| Formula | Symmetry | Case | Theory | Remark | Result | experimental value |
|---|---|---|---|---|---|---|
| monoclinic Be1 O3 Sr2 | C2/c, #15 | - | r2SCAN | - | V/N 14.7 Å^3/atom | - |
| SrCa3O4 | R-3m | - | HSE06 | - | computed energy gap 5.03 eV | - |
| orthorhombic O4 Pb1 Zr1 | P2₁2₁2, #18 | - | r2SCANh | - | computed energy gap 2.73 eV | - |
| rhombohedral B6 Ba2 Mn1 O12 | R3̄, #148 | - | DFT (HSE06) | - | HSE06 generalized Kohn–Sham gap underlying the G₀W₀ calculation 5.09 eV | - |
| tetragonal Ag1 Ga1 Mg2 Se4 | I4̄2m, #121 | - | HSE06 | - | computed minimum vertical gap between the valence and conduction bands 2.53 eV; computed band gap in the presence of spin-orbit coupling 2.44 eV | - |
| orthorhombic Al9 Mg2 Sr3 | Immm, #71 | - | r2SCAN | - | calculated density 2.89 g/cm3; energy relative to the most stable decomposition products 37 meV/atom; atomization energy per atom 3.15 eV per atom; electronic density of states at the Fermi level N(EF) 0.37 per eV per atom | - |
| tetragonal B2 C2 Ca1 | I4/mcm, #140 | - | G0W0 with the Wannier-Mott model (from r2SCAN) | with the binding by the Wannier-Mott model | lowest G₀W₀-BSE excitation energy at Q = 0 1.57 eV | - |
| monoclinic F7 Hf1 Sm1 | P2₁, #4 | - | r2SCAN+rVV10 | - | V/N 15.6 Å^3/atom | - |
| CaBeSi2As4 | I-4 | - | r2SCAN | - | calculated density 3.67 g/cm3; energy relative to the most stable decomposition products 246 meV/atom; atomization energy per atom 3.62 eV per atom | - |
| Rb3AlO3 | C2/m | - | diffusion Monte Carlo on cohesion (with LDA's fixed nodes) | - | DMC cohesive energy 4.15 eV per atom | - |
| orthorhombic Ca3 Ge4 Pt4 | Immm, #71 | - | r2SCAN | - | formation energy per atom -0.84 eV per atom | - |
| SrAu2Se2 | I41/amd | - | a photovoltaic cell's simulation (drift-diffusion, with HSE06's gap and AMSET on r2SCAN's bands) | - | power conversion efficiency under lamp illumination 5.06 %; fill factor (FF) under the lamp 77 %; short-circuit current per unit incident power under lamp illumination 64 mA/W; PV cell open circuit voltage under lamp irradiation 1.02 V | - |
| CaFe2O4-type NaRh₂O₄ | - | - | r2SCAN | - | V/N 10.5 Å^3/atom | volume = 10.51 Å³/atom (diffraction) |
| rhombohedral K1 Te2 Y1 | R3̄m, #166 | - | r2SCAN+rVV10 | - | bulk modulus 32 GPa | - |
| Na2MoO4 | Fd-3m | - | HSE06 | - | computed energy gap 5.98 eV | optical gap = 4.57 eV (absorption edge from [F(R)hv]^2 plot, UV-Vis diffuse reflectance) |
| monoclinic N3 P1 Si1 | Cc, #9 | - | r2SCAN+rVV10 | - | formation energy per atom -0.87 eV per atom | - |
| trigonal F2 O1 Sr2 | P3̄m1, #164 | - | r2SCAN | - | V/N 16.6 Å^3/atom | - |
| Ga2Si2O7 | C2/c | - | r2SCAN | - | electronic contribution to the dielectric constant from r2SCAN 2.99 | - |
| trigonal Bi2 Pb2 Po2 S3 | P3̄m1, #164 | - | r2SCAN with spin-orbit coupling | - | E_inv (r2SCAN, negative for inverted bands) -0.56 eV | - |
| hexagonal Mo1 S8 W3 | P6̄m2, #187 | - | HSE06 | - | computed minimum vertical gap between the valence and conduction bands 1.87 eV | Mo0.25W0.75S2 (alloy, P63/mmc): optical gap = 1.9 eV (1 layer, reflectance contrast at room temperature) |
| trigonal chromium(III) selenide (Cr₂Se₃) | P3̄1c, #163 | (21̄1̄2) facet | r2SCAN | - | specific surface energy 0.67 J/m² | - |
| monoclinic S1 Si1 Te1 | P2₁/c, #14 | - | diffusion Monte Carlo on cohesion (with LDA's fixed nodes) | - | DMC cohesive energy 3.75 eV per atom | - |
| Cs2TlYBr6 | Fm-3m | - | r2SCAN+rVV10 | - | V/N 40.7 Å^3/atom | - |
| hexagonal Ni12 P7 Sc2 | P6̄, #174 | - | PBEsol+DMFT at 600 K with a fixed double counting | - | smaller of the magnetic-ion shares of the valence and conduction band edge states in DMFT, taken as 0 when no gap exists or a wide band sets it 0.00 % | - |